First-principles data

wurtzite-kesterite Cu₂ZnSiS₄, biaxially strained by -1.5% in the (001) plane by PET-MAD-S 1.6+D3(BJ) (machine-learned potential) → volume 17 Å³/atom [observed: unstrained Cu2ZnSiS4 (Pmn21): volume = 18.26 Å³/atom (296 K, diffraction)]
AgAl₄ (space group I4/mmm, No. 139) by hybrid DFT (HSE06) → volume 17 Å³/atom
Au3PSe4 (space group I-42m) by PBE0 → volume 24 Å³/atom
PtTe₃ (space group P4/mmm, No. 123) by DFT-PBEsol → volume 25 Å³/atom
H₃BOF₄ (space group P1̄, No. 2), at 4.5 GPa by HSE06+D3(BJ) → volume 8 Å³/atom [observed: H3BOF4 (P-1) at ambient pressure: volume = 9.84 Å³/atom (diffraction)]
Cs₂NbOF₅ (space group I4mm, No. 107) by MACE-MPA-0 (machine-learned potential) → volume 24 Å³/atom
B₃N₂P (space group I4̄m2, No. 119), at 5 GPa by DFT (r2SCAN) → volume 8 Å³/atom
NaZnP (space group P-6m2) by AM05 → volume 21 Å³/atom
Ba₂Sn₃O₈ (space group C2/m, No. 12), biaxially strained by +1.5% in the (001) plane by DFT (r2SCAN) → volume 16 Å³/atom
BaTe (space group R3m) by SCAN+rVV10 → volume 44 Å³/atom [observed: BaTe (Fm-3m): volume = 42.62 Å³/atom (diffraction)]
In₂GaAlP₄ (space group Pm, No. 6), uniaxial strain ε = -3% along [010] by GFN1-xTB (tight binding) → volume 24 Å³/atom
La₂Lu₄CuAg (space group I4mm, No. 107) by r²SCAN+SOC → volume 27 Å³/atom
cubic Cu₃N, biaxially strained by +1.6% in the (110) plane by MS-B86bl → volume 14 Å³/atom [observed: unstrained Cu3N (Pm-3m): volume = 13.87 Å³/atom (diffraction)]
ErIrSi₃ (space group I4mm, No. 107) by DFT (r2SCAN) → volume 17 Å³/atom
tetragonal LaVO₄ (space group I4₁/amd, No. 141), uniaxial strain ε = +3% along [001] by DFT-PBEsol → volume 15 Å³/atom [observed: unstrained LaVO4 (P21/c): volume = 13.90 Å³/atom (293 K, diffraction)]
SrCaMgTeO₆ (space group Cm, No. 8) by DFT (r2SCAN) → volume 12 Å³/atom
HfNb₂Si₂C₅ (space group P3m1, No. 156) by MS-PBEl → volume 13 Å³/atom
Mg2TiAl (space group P4/mmm) by DFT-PBEsol → volume 18 Å³/atom
Mg₂PN₃ (space group Cmc2₁, No. 36), uniaxial strain ε = -1% along [001] by DFT (r2SCAN) → volume 11 Å³/atom [observed: unstrained Mg2PN3 (Cmc21): volume = 10.87 Å³/atom (diffraction)]
CuZn₂Al (space group Pmm2, No. 25) by r²SCAN+SOC → volume 14 Å³/atom
chalcopyrite-type CuPN₂, uniaxial strain ε = +1.5% along [110] by PET-OMat-S (machine-learned potential) → volume 10 Å³/atom
Au₂AgGa₂ (space group P3̄m1, No. 164) by DFT (LDA) → volume 18 Å³/atom
LaY (space group P4/mmm, No. 123) by DFT (LDA) → volume 31 Å³/atom
LaCuAlSi₂ (space group I4̄m2, No. 119) by DFT-PBEsol → volume 18 Å³/atom
BaMoSbO₆ (space group P312, No. 149) by hybrid DFT (HSE06) → volume 16 Å³/atom
InAl₃AsSb₃ (space group Cm, No. 8), biaxially strained by +2% in the (001) plane by DFT-PBEsol → volume 29 Å³/atom
Hf₄InC₂As (space group P6̄m2, No. 187) by DFT (LDA) → volume 16 Å³/atom
IrGe (space group Pnma) by optB88-vdW → volume 16 Å³/atom [observed: volume = 15.37 Å³/atom (diffraction)]
MnO (space group P42/mmc) by DFT-PBEsol (remark: not the ground state) → volume 11 Å³/atom [observed: MnO (Fm-3m): volume = 10.97 Å³/atom (diffraction)]
GeSi2C2Sn (space group I-4m2) by OFR2 → volume 15 Å³/atom
CrIr (space group P4/mmm, No. 123) by PET-OMat-S (machine-learned potential) → volume 13 Å³/atom
SrAgO2 (space group C2/m) by MACE-MPA-0 (machine-learned potential) → volume 16 Å³/atom